DFT results

With DFT (PBEsol), we obtain for La6MoS12 (R-3, no. 148) a lowest optical phonon at the zone centre (negative if imaginary) of -73.39 cm⁻¹. With DFT (r2SCAN), we obtain for PdCl4 (I41md) a density of states within about 0.4 eV of the Fermi level of 0.707 states/eV per atom and a highest zone-centre vibration of the computed cell of 357.0 cm⁻¹. With DFT (PBEsol), we obtain for Ba2Te2SeS3 (Fmm2, no. 42) (remark: doubtful: the cell and its end members may not have kept one structure) an energy of mixing from BaTeSe2 and BaTeS2 in the P4mm structure of 7.552 meV/atom. Calculations on Sc2S3 (R-3c, no. 167) with SevenNet-0 (machine-learned potential) yield a volume of 21.5 Å³/atom. With DFT (PBEsol), we obtain for Li2Al (Cmmm, no. 65) a volume of 16.0 Å³/atom. With rVV10, we obtain for 1T-TaTe2 (P-3m1, no. 164) a volume of 28.4 Å³/atom. In the lab, TaTe2 (C2/m) shows a volume of 26.32 Å³/atom (diffraction). With DFT (r2SCAN), we obtain for Lu2Rh2Sb (Immm, no. 71) a volume of 20.1 Å³/atom. Calculations on MgBeGe2P4 (I-4, no. 82) with PBEsol+D3(BJ) yield a computed band gap of 1.14 eV. Calculations on NaLa2RuO6 (C2/m, no. 12) with HSEsol (remark: not the ground state; without LO-TO splitting) yield a highest zone-center phonon of 739 cm-1. Calculations on TaMo4VC3 (P3m1, no. 156) with DFT (PBEsol) yield a volume of 12.2 Å³/atom. With DFT (r2SCAN), we obtain for MgCdSe2 (P-4m2, no. 115) a computed band gap of 2.04 eV. Calculations on InCuHfSe3 (Cmcm) with DFT (PBEsol) yield an elastic Debye temperature of 218.9 K.